compound & space group & system & experiment & functional & remark & maximum zone-center phonon frequency (no LO-TO splitting) [cm^-1] \\
\hline
LiPSe2 & Cc & - & - & DFT-PBE & without LO-TO splitting & 386 \\
Mg$_{4}$HfSiO$_{8}$ & C2/m, no. 12 & - & - & MACE-MPA-0 (machine-learned potential) & without LO-TO splitting & 700 \\
InGaSe$_{2}$ & P6$_{3}$mc, no. 186 & - & - & optB88-vdW & without LO-TO splitting & 246 \\
Pd4GeV & P-6m2 & - & - & MACE-MPA-0 (machine-learned potential) & without LO-TO splitting & 193 \\
Si$_{3}$Ge$_{5}$ & P-43m, no. 215 & biaxial ε$_{∥}$ = +0.5%, (001) plane & - & CHGNet 0.3.0 (machine-learned potential) & without LO-TO splitting & 230 \\
MgCdSSe & P3m1 & on the lattice of MgZnSSe & - & vdW-DF-cx & without LO-TO splitting & 389 \\
indium antimonide-I & - & P = 8 GPa & InSb (F-43m) at ambient pressure: highest zone-centre phonon 184.8 cm⁻¹ & DFT-PBE & without LO-TO splitting & 201 \\
NiSi & Pmmn & - & NiSi (Pnma): highest zone-centre phonon 398 cm⁻¹ (film, Raman scattering at room temperature) & MACE-MPA-0 (machine-learned potential) & doubtful: it relaxed to a cell whose proportions differ from the given one's by over 8%; without LO-TO splitting & 346 \\
ZnTe (zinc telluride) & F-43m, no. 216 & - & highest zone-centre phonon 177 cm⁻¹ (zinc blende, single crystal, 300 K, off-resonance Raman) & SevenNet-l3i5 (machine-learned potential) & without LO-TO splitting & 169 \\
K$_{2}$TaNbO$_{6}$ & Pmm2, no. 25 & - & - & DFT-PBEsol & without LO-TO splitting & 821 \\
CaBa3O8 & R-3 & - & - & SevenNet-l3i5 (machine-learned potential) & without LO-TO splitting & 875 \\
CoIrNi$_{2}$Si$_{4}$ & Pm, no. 6 & - & - & GFN1-xTB (tight binding) & without LO-TO splitting & 370 \\
VTaO4 & P-4m2 & - & - & PET-OMat-S (machine-learned potential) & without LO-TO splitting & 679 \\
beta-tin Si & I41/amd & +4.5% uniaxial strain along [110], other dimensions held & unstrained Si (Fd-3m): highest zone-centre phonon 520 cm⁻¹ (Raman scattering) & MACE-MPA-0 (machine-learned potential) & without LO-TO splitting & 217 \\
AgInPCl & P3m1, no. 156 & under biaxial strain of +4.5% in the (10-10) plane, other dimensions fixed & - & PET-OMAD-S+D3(BJ) (machine-learned potential) & without LO-TO splitting & 313 \\
CuPdSn & I4/mmm, no. 139 & - & - & DFT-PBE & without LO-TO splitting & 192 \\
InSbSe$_{2}$Te & R3m, no. 160 & lattice parameters set to BiSbSe$_{2}$Te values & - & PBE+D3(BJ) & without LO-TO splitting & 182 \\
In$_{3}$AlAs$_{3}$Sb & Pmm2, no. 25 & - & - & PET-OMAD-S (machine-learned potential) & without LO-TO splitting & 321 \\
w-aluminum nitride & - & uniaxially strained by -1% along [0001] & AlN (F-43m): highest zone-centre phonon 646 cm⁻¹ (film, infrared spectroscopic ellipsometry) & DFT-PBE & without LO-TO splitting & 714 \\
Hg$_{6}$ZnS$_{7}$ & I-4m2, no. 119 & - & - & MACE-MPA-0 (machine-learned potential) & without LO-TO splitting & 254 \\
Fe4Ni & I4/mmm & - & - & PET-OMat-S (machine-learned potential) & without LO-TO splitting & 280 \\
CsCl-type PdIn & - & uniaxial ε_[001] = -1.5%, ε$_{⊥}$ = 0 & - & DFT-PBEsol & without LO-TO splitting & 152 \\
CdInAlO$_{4}$ & R3m, no. 160 & uniaxially strained by -1% along [0001] & - & MACE-MPA-0 (machine-learned potential) & without LO-TO splitting & 651 \\
B1 silicon carbide & - & biaxial ε$_{∥}$ = +1%, (001) plane & unstrained SiC (3C (zinc blende), F-43m): highest zone-centre phonon 797.5 cm⁻¹ (292 K, FTIR reflectance) & PET-OMat-S (machine-learned potential) & without LO-TO splitting & 469 \\
Ta$_{2}$NbN$_{3}$ & R32, no. 155 & biaxial ε$_{∥}$ = -1.6%, (10-10) plane & - & DFT (LDA) & without LO-TO splitting & 614 \\
Li$_{6}$SbPTe$_{8}$ & Amm2, no. 38 & - & - & PET-OMat-S (machine-learned potential) & without LO-TO splitting & 336 \\
Ta$_{6}$BSi$_{2}$ & P-62m, no. 189 & - & - & PET-OMat-S (machine-learned potential) & without LO-TO splitting & 617 \\
CdI2-type tin diselenide & - & uniaxially strained by +0.5% along [1-100] & - & MACE-MPA-0+D3(BJ) (machine-learned potential) & without LO-TO splitting & 212 \\
IrCoSi2 & P21 & - & - & DFT-PBEsol & without LO-TO splitting & 423 \\
HfZrTi$_{2}$Se$_{8}$ & Pm, no. 6 & - & - & MACE-MPA-0 (machine-learned potential) & without LO-TO splitting & 217 \\
Ge$_{3}$Si & P-6m2, no. 187 & uniaxially strained by +2% along [0001] & - & DFT-PBE & without LO-TO splitting & 425 \\
RuPdZnPb & P4mm, no. 99 & - & - & DFT-PBEsol & without LO-TO splitting & 186 \\